With DFT (r2SCAN), we obtain for vanadium replacing ruthenium in Sr2RuSnO6 (I4/m) (1/4 substitution) a density of states within about 0.4 eV of the Fermi energy of 0.208 states/eV per atom, a spin polarization near E_F of -61.15 %, a total spin moment per cell of 6.797 μB and a max. atomic spin moment m_s of 1.137 μB.
Calculations on a (10-10) film of SnCu (about 11 Å thick, with Al for the outermost Sn) with r2SCAN+rVV10 yield an electron work function of 4.35 eV.
With PBE+D3(BJ), we obtain for MgZnGe2O6 (R3) (remark: doubtful: it includes the strain energy of another functional's geometry) a formation energy per atom of -1.92 eV per atom.
Calculations on a NbPt2(010) slab (Immm) (9.9 Å thick layer) with DFT-PBE (remark: doubtful: it includes the strain energy of another functional's geometry) yield a specific surface energy of 2.79 J m⁻².
Calculations on Au5CuSn6 (P-3m1) with DFT-PBEsol yield a K_0 of 91 GPa.
Calculations on nitrogen replacing oxygen (site 2 of 6) in TiSiO4 (P2) (1/24 substitution) with DFT-PBEsol yield an a of 5.829 angstrom, a b of 5.327 angstrom, a lattice parameter c of 9.290 angstrom, an average of the 2 shortest interatomic distances from the doping site of 1.883 angstrom and a change in average atomic volume of 0.757 %.
Calculations on the neutral cadmium vacancy in CdHg3Se4 (P-42m) (biaxially strained by -0.5% in the (001) plane, cell of 32 atoms) with DFT-PBEsol yield a calculated HOMO-LUMO gap of 0.000 eV.
Calculations on the (001) surface of B20 MnSi (P213) (9.0 Å film) with DFT-PBE yield a mean nearest-neighbour (NN) spacing of 2.333 angstrom, a film thickness measured between the outermost atomic centers of 7.634 angstrom and a minimum nearest-neighbour distance of 2.292 angstrom.
Calculations on a MoPt2-type VNi2(100) slab (3.8 Å thick layer) with DFT-PBE yield a mean nearest-neighbour (NN) spacing of 2.379 angstrom, a film thickness measured between the outermost atomic centers of 2.402 angstrom and a minimum nearest-neighbour distance of 2.209 angstrom.
With PBE+D3(BJ), we obtain for a sheet of NbSnSeS3 (Pm) (N = 2 layers) a cleaving energy of 0.42 J m⁻².
With DFT-PBE, we obtain for a rock-salt PbSe(110) slab (4.4 Å thick layer) an ionisation energy of 4.66 eV.
Calculations on a SnSi5(010) slab (Imm2) (5.9 Å thick hydrogen-passivated film) with DFT-PBEsol yield an ionisation energy of 4.34 eV.
With DFT (r2SCAN), we obtain for a neutral Zn vacancy (site 2 of 2) in MgZn3O4 (Pmm2) (32-atom cell) a calculated widest band gap in the vicinity of the Fermi level of 1.817 eV and a calculated HOMO-LUMO gap of 0.000 eV. Measurements on MgZn3O4 (alloy, P63mc) find a band gap of 3.83 eV (film, optical absorption).
With PBEsol+D3(BJ), we obtain for an InN(10-10) slab (15.3 Å thick layer) (remark: doubtful: it includes the strain energy of another functional's geometry) a specific surface energy of 1.68 J m⁻².
Calculations on Ru substituting for Co in CoCuAl2 (P4/mmm) (25% Ru) with MS2 yield a density of states within about 0.4 eV of the Fermi energy of 0.305 states/eV per atom, a spin polarization near E_F of 4.36 %, a total spin moment per cell of 1.826 μB and a max. atomic spin moment m_s of 0.859 μB.
Calculations on a neutral O vacancy (next to 4 Mg) in MgZnO2 (P3m1) (32-atom cell) with DFT-PBE yield a calculated widest band gap in the vicinity of the Fermi level of 0.379 eV and a calculated HOMO-LUMO gap of 0.379 eV. Experimentally, Mg0.5Zn0.5O (alloy) has a band gap of 4.5 eV (film, metastable solid solution).
With RPBE+D3, we obtain for a sheet of Sb2S3 (C2/m) (layer number N = 1) an E_vac − E_CBM of 4.50 eV.
With HSE06@PBE, we obtain for Sn4S7Te (R3m) a calculated widest band gap in the vicinity of the Fermi level of 0.815 eV and a calculated HOMO-LUMO gap of 0.815 eV.
With DFT (r2SCAN), we obtain for GeP3 (R-3m) a density of states within about 0.4 eV of the Fermi energy of 0.199 states/eV per atom.
With SevenNet-0+D3(BJ) (machine-learned potential), we obtain for Li4H3ZnN3 (Imm2) a formation energy per atom of -0.58 eV per atom.
With DFT-PBE, we obtain for K4SeTe (R-3m) (remark: doubtful: it includes the strain energy of another functional's geometry) a formation energy per atom of -1.05 eV per atom.
Calculations on the (010) surface of AlBN2 (Cm) (8.2 Å film) with DFT-PBEsol yield an ionisation energy of 4.81 eV.
With DFT (LDA), we obtain for a Zr3TiN2(010) slab (Amm2) (11.5 Å thick layer) a density of states within about 0.2 eV of the Fermi energy of 0.841 states/eV per atom.
Calculations on a PbI2(001) slab (P42/mnm) (4.7 Å thick layer) with DFT-PBEsol yield an E_vac − E_CBM of 3.59 eV.